DFT results

Measurements on Pt (Fm-3m) find a volume of 15.09 Å³/atom (diffraction).
Q: What does LDA give for Pt (space group Fm-3m)?
A: The volume is 15 A^3/atom.

Q: What does PBEsol give for monoclinic VTiZr2Si8 (space group No. 3)?
A: The ρ is 4.758 g/cm³, the ⟨dNN⟩ is 2.534 Å, the unit cell dimension a is 4.839 Å, the b-axis lattice constant is 8.649 Å, the c-axis lattice parameter is 4.840 Å and the conventional unit cell angle β is 119.3 °.

Task: estimate the r2SCAN result for rhombohedral Ni3CdCs4F12 (space group No. 166) (under biaxial strain of +3.6% in the (0001) plane).
Answer: strain perpendicular to the (0001) plane -2.487 %

Q: What does PET-MAD-S 1.6+D3(BJ) (machine-learned potential) give for SrCaZrTiO6 (space group I-4) (-2% uniaxial strain along [100])?
A: The volume is 12 A^3/atom.

Task: estimate the LDA result for trigonal WSnS2Se2 (space group No. 156).
Answer: near-Fermi-level density of states (DOS, window half-width ≈ 0.2 eV) 0.249 states/eV per atom

When GaAs (F-43m) is measured, the volume is 22.59 Å³/atom (diffraction).
Task: estimate the LDA result for GaAs (space group R-3m).
Answer: volume 22 A^3/atom

Q: What does rSCAN give for cubic HfNF (space group No. 216) (remark: without LO-TO splitting)?
A: The top zone-centre optical mode is 560 1/cm.

Task: estimate the HSE06+D3(BJ) result for monoclinic Ta2LuLaS8 (space group No. 8) (using the LaScTa2S8 cell parameters).
Answer: computed energy gap 1.5 eV

Task: estimate the HSE06@PBE result for monoclinic Cd5MgSe5Te (space group No. 8).
Answer: computed energy gap 1.4 eV

Task: estimate the PBEsol result for La3FeAl2O9 (space group P4/mmm) (at 4 GPa).
Answer: unit cell dimension a 3.763 Å, c-axis lattice parameter 11.34 Å, ρ 6.935 g/cm³, ⟨dNN⟩ 2.034 Å, min. Al–1NN distance 1.869 Å and maximum distance from Al to its first-shell neighbors 1.881 Å

Experimentally, unstrained MgFe2O4 (P4122) has a volume of 9.98 Å³/atom (diffraction).
Task: estimate the rigid-ion Morse (force field) result for MgFe2O4 (space group I41/amd) (-2.4% uniaxial strain along [100]).
Answer: volume 10 A^3/atom

Q: What does PBE give for La2NiZnS6 (space group R-3) (at 1 GPa)?
A: The volume is 20 A^3/atom.